| Crystal | Symmetry | Case | Theory | Volume [Å3/atom] | experiment |
|---|---|---|---|---|---|
| BaReO3 | P63mc | - | PBEsol | 15.3 | - |
| tetragonal Ba2ZrHfO6 | P4/mmm | - | r2SCAN | 14.6 | - |
| tetragonal LuOs2Si2 | I4/mmm | - | r2SCAN | 16.3 | - |
| ZrTiN2 | P4/mmm | +1% uniaxial strain along [001] | optB88-vdW | 11.1 | - |
| Fe3CoNi8 | Pmmm | - | PBEsol | 10.6 | - |
| CsCl-type FeAl | - | under biaxial strain of -2% in the (110) plane | MEAM (force field) | 12.1 | unstrained FeAl (Pm-3m): volume = 12.32 Å³/atom (diffraction) |
| cubic GeSn7 | P-43m | -1.6% axial strain in the [110] direction | optB88-vdW | 34.7 | - |
| monoclinic Ta3WC2N2 | Cm | under biaxial strain of +1.2% in the (100) plane | PBEsol | 10.9 | - |
| L12 Au3Ag | - | - | LDA | 16.6 | - |
| rhombohedral Sn2SSe | R-3m | - | PET-MAD-S 1.6 (machine-learned potential) | 26.0 | - |
| rhombohedral Y3InN4 | R-3m | - | MACE-MPA-0 (machine-learned potential) | 14.4 | - |
| monoclinic TaNbV2O10 | Pm | under biaxial strain of -2.4% in the (100) plane | PET-OMAD-S (machine-learned potential) | 12.6 | - |
| 3C-SiC | - | - | MACE-MPA-0 (machine-learned potential) | 10.6 | volume = 10.35 Å³/atom (diffraction) |
| monoclinic FePd3B4 | Pm | - | PET-OMat-S (machine-learned potential) | 10.0 | - |
| L1₀-ordered AgAu | - | - | EAM (force field) | 16.8 | - |
| In2GaAlO6 | P-6m2 | at 2 GPa | LDA | 10.8 | - |
| rock-salt GdN | - | under 4 GPa | PBEsol | 14.6 | GdN (Fm-3m) at ambient pressure: volume = 15.62 Å³/atom (diffraction) |
| orthorhombic IrWO5 | Amm2 | under biaxial strain of +1.6% in the (001) plane | r2SCAN | 13.5 | - |
| trigonal AgSbSe2 | P3m1 | under 2 GPa | PBEsol | 27.6 | - |
| Sr2Ir2O5 | P4/mmm | - | PBEsol | 13.4 | - |
| orthorhombic Hf3N2O3 | Cmcm | +2.25% axial strain in the [001] direction | PBE | 14.2 | - |
| trigonal TiO2 | P3_221 | - | LAK | 20.1 | TiO2 (P42/mnm): volume = 10.39 Å³/atom (diffraction) |
| monoclinic SnSi2O6 | C2 | +1.5% axial strain in the [100] direction | rigid-ion Morse (force field) | 14.9 | - |
| trigonal Hf5NbN6 | P-3m1 | - | r2SCAN | 11.4 | - |
| orthorhombic ScAgCrO4 | Imma | - | PBE+U | 12.4 | - |
| rhombohedral Ta8C5 | R-3m | - | PET-MAD-S 1.6 (machine-learned potential) | 13.1 | - |
| Ni2AgSn | Fm-3m | +2.4% biaxial strain in the (111) plane | PBE | 15.3 | - |
| cubic Sr2CuAsO6 | Fm-3m | - | SevenNet-0 (machine-learned potential) | 11.8 | - |
| InAl3P2As2 | Pmm2 | - | PET-OMAD-S (machine-learned potential) | 22.8 | - |
| orthorhombic LaGaO3 | Imma | -0.75% axial strain in the [001] direction | PBE | 12.2 | unstrained LaGaO3 (Pnma): volume = 11.74 Å³/atom (diffraction) |
| AuInTe2 | P-6m2 | at 2 GPa | PBE+D4 | 31.5 | - |
| orthorhombic SnSi2Ge3 | Imm2 | -2% axial strain in the [010] direction | GFN1-xTB (tight binding) | 24.2 | - |